Computed values

We ran DFT-r2SCAN on Pt2PbBi (P-6m2) and found that its ΔH_f is -0.29 eV/atom.

When Ag3SI (R3) is calculated with DFT-r2SCAN, the average volume per atom is 23.6 Å^3/atom. Measurements on it find a volume of 23.06 Å³/atom (diffraction).

We ran r2SCAN+rVV10 on CsPO2S (P-1) and found that its ΔH_f is -1.94 eV/atom.

When Y3Ni2Ge3 (Cmcm) is calculated with DFT-r2SCAN, the ΔH_f is -0.88 eV/atom.

We ran DFT-r2SCAN on elpasolite Cs2NaLuBr6 (Fm-3m) and found that its ΔH_f is -2.08 eV/atom.

We ran DFT-r2SCAN on PbZrO3 (R-3c) and found that its average volume per atom is 14.2 Å^3/atom. Experimentally, PbZrO3 (Pbam) has a volume of 14.25 Å³/atom (300 K, diffraction).

When Ag3AsS4 (Pmn21) is calculated with r2SCAN+rVV10, the average volume per atom is 21.8 Å^3/atom. In the lab, Ag3AsS4 (Pmn21) shows a volume of 22.33 Å³/atom (diffraction).

We ran r2SCAN+rVV10 on KLiTe (F-43m) and found that its average volume per atom is 28.9 Å^3/atom. Experiment gives KLiTe (P4/nmm) a volume of 30.12 Å³/atom (diffraction).

We ran DFT-r2SCAN on MgCdSnSe4 (Pnma) and found that its ε_s is 14.4.

We ran an independent-particle absorption spectrum (r2SCAN+D4, shifted to HSE06's gap) on WO2Cl2 (Imm2) and found that its threshold energy hν for an absorption coefficient of 1 per micron is 2.89 eV, its IPA optical dielectric constant is 4.87, its long-wavelength birefringence in the independent-particle approximation is 0.356, its long-wavelength refractive index (IPA) is 2.21 and its calculated absorption onset relative to the band gap is 0.00 eV.

We ran DFT-r2SCAN on GaOF (Pmn2_1) and found that its ΔH_f is -2.40 eV/atom.

When NaCdP (P4/nmm) is calculated with DFT-HSE06, the calculated lowest direct bandgap is 0.96 eV.

When Cs2SCl5 (P4/mmm) is calculated with r2SCAN+rVV10 with independent particles and HSE06's gap, where absorption reaches 1 per μm (remark: 0.33 eV above the gap), the threshold energy hν for an absorption coefficient of 1 per micron is 1.98 eV.

When KCrH3 (Pm-3m) is calculated with DFT-r2SCAN, the maximum on-site magnetic moment is 2.98 μ_B, the μ_0M is 0.80 T, the magnitude of the spin polarisation of the Fermi-level density of states is 100 % and the E(lowest non-FM order) − E(FM) is 114 meV per magnetic atom.

We ran r2SCAN, of the electrons alone, at long wavelengths on K2PtAs2 (Cmcm) and found that its birefringence is 0.913.

When ScTaC2 (P4/mmm) is calculated with DFT-r2SCAN, the density is 9.00 g cm⁻³, the atomization energy per atom is 7.57 eV/atom and the DOS(E_F) is 0.16 per eV per atom.

We ran r2SCAN+rVV10 on BaCuH3 (Pm-3m) and found that its ΔH_f is -0.38 eV/atom.

When Sr3OI3Br (P-1) is calculated with r2SCAN+rVV10, the calculated band gap is 4.08 eV.

We ran DFT-r2SCAN on Na2SrCdSb2 (Pmc21) and found that its average volume per atom is 29.6 Å^3/atom.

We ran DFT-r2SCAN on KMg2Cd2As3 (P-4m2) and found that its density is 4.30 g cm⁻³, its energy relative to competing phases is 20 meV/atom and its atomization energy per atom is 2.45 eV/atom.

When YbPdCd (P-62m) is calculated with DFT-r2SCAN, the average volume per atom is 21.6 Å^3/atom.

When MoO3 (Ima2) is calculated with r2SCAN+rVV10, the average volume per atom is 13.4 Å^3/atom. In the lab, MoO3 (Pnma) shows a volume of 12.68 Å³/atom (293 K, diffraction).

When KBe2(CO3)2F (R3) is calculated with r2SCAN, static, by perturbation theory, the powder-averaged static SHG coefficient is 0.99 pm/V and the maximum co-polarised NLO coefficient d in the static limit is 1.44 pm/V.

When A15 Ti3Ir is calculated with DFT-r2SCAN, the average volume per atom is 15.7 Å^3/atom. Experimentally, Ti3Ir (Pm-3n) has a volume of 15.64 Å³/atom (diffraction).

We ran DFT-r2SCAN on ThPtSi (I4_1md) and found that its α_sol (flat surface) is 51 %, its plasmonic FOM (−Re ε/Im ε) at 633 nm is 0.00, its optical reflectance for 633 nm light is 40 % and its visible light transmission (VLT) at 10 nm film thickness is 31 %.

We ran DFT-HSE06 on AlO(OH) (P63mc) and found that its calculated band gap is 7.87 eV.

We ran r2SCAN+rVV10 on CsYHgTe3 (Cmcm) and found that its lowest zone-center optical phonon frequency is 28 cm⁻¹ and its maximum zone-center phonon frequency with LO-TO splitting is 182 cm⁻¹.

When ScNiAs (P-62m) is calculated with r2SCAN+rVV10, the calculated band gap is 0.00 eV.

We ran DFT-r2SCAN on Rb2Na2BaP2 (R-3m) and found that its density is 3.19 g cm⁻³, its energy relative to competing phases is 36 meV/atom and its atomization energy per atom is 2.37 eV/atom.

When Zr2CCl2 (R-3m) is calculated with r2SCAN+rVV10, the density is 4.81 g cm⁻³, the atomization energy per atom is 6.25 eV/atom and the DOS(E_F) is 0.282 per eV per atom.

When NaIO2F2 (P2/c) is calculated with DFT-HSE06, the calculated band gap is 5.61 eV.

We ran HSE06, on the structure from r2SCAN, of the electrons alone, at long wavelengths on BaMgF4 (Cmc2_1) and found that its n (HSE06) is 1.473 and its HSE06 birefringence is 0.028. Experimentally, it has a refractive index of 1.4492 (single crystal, at 587.725 nm, least principal value, 295 K).